{"compound": "Sr3HfTiO7", "space_group": "I4mm", "system": "+0.75% biaxial strain in the (110) plane", "method": "SevenNet-0 (machine-learned potential)", "cell volume per atom [A^3/atom]": 14.3}
{"compound": "Rb2PdS2", "space_group": "Cmc2_1, no. 36", "method": "vdW-DF-C09", "cell volume per atom [A^3/atom]": 26.2}
{"compound": "Sr2LiAuIn4", "space_group": "Amm2", "method": "HISS", "cell volume per atom [A^3/atom]": 26.0}
{"compound": "NaInS2", "space_group": "I-42d, no. 122", "experimental value": "NaInS2 (R-3m): volume = 20.76 Å³/atom (diffraction)", "method": "HSE06 hybrid DFT", "cell volume per atom [A^3/atom]": 26.9}
{"compound": "Mn2PtCu8", "space_group": "C2/m, no. 12", "method": "r2SCAN meta-GGA", "remark": "not the ground state", "cell volume per atom [A^3/atom]": 12.5}
{"compound": "ZrAl6", "space_group": "C2/m", "method": "GGA-PBEsol", "cell volume per atom [A^3/atom]": 17.3}
{"compound": "Zr27O49", "space_group": "P3m1, no. 156", "system": "(11-20)-plane biaxial strain: +0.8%", "method": "r2SCAN meta-GGA", "cell volume per atom [A^3/atom]": 11.7}
{"compound": "manganese(II) telluride", "space_group": "F-43m, no. 216", "system": "(111)-plane biaxial strain: -1.5%", "experimental value": "unstrained MnTe (P63/mmc): volume = 25.08 Å³/atom (diffraction)", "method": "r2SCAN meta-GGA", "cell volume per atom [A^3/atom]": 31.9}
{"compound": "TiWMn", "space_group": "I4mm, no. 107", "system": "(110)-plane biaxial strain: +2%", "method": "GGA-PBEsol", "cell volume per atom [A^3/atom]": 14.1}
{"compound": "SiO2", "space_group": "P21", "experimental value": "SiO2 (P3221): volume = 12.56 Å³/atom (298 K, diffraction)", "method": "MS-PBEl", "cell volume per atom [A^3/atom]": 15.9}
{"compound": "Ba3In2O6", "space_group": "I4/mmm, no. 139", "system": "(001)-plane biaxial strain: -2.4%", "experimental value": "unstrained Ba3In2O6 (I4/mmm): volume = 17.29 Å³/atom (diffraction)", "method": "r2SCAN meta-GGA", "cell volume per atom [A^3/atom]": 16.9}
{"compound": "In2Zr2Se3S3", "space_group": "Pm, no. 6", "method": "BEEF-vdW", "cell volume per atom [A^3/atom]": 27.3}
{"compound": "double perovskite Ca2LaNbO6", "system": "uniaxially strained by -1% along [001]", "method": "GGA-PBEsol", "cell volume per atom [A^3/atom]": 13.7}
{"compound": "NbCr3Al2C2", "space_group": "P3m1, no. 156", "method": "HSE06 hybrid DFT", "cell volume per atom [A^3/atom]": 11.6}
{"compound": "Mg4ZrAg5", "space_group": "P4/mmm, no. 123", "method": "GGA-PBEsol", "cell volume per atom [A^3/atom]": 17.9}
{"compound": "Sr2CdZnO2S2", "space_group": "P3m1, no. 156", "method": "BLYP", "cell volume per atom [A^3/atom]": 21.7}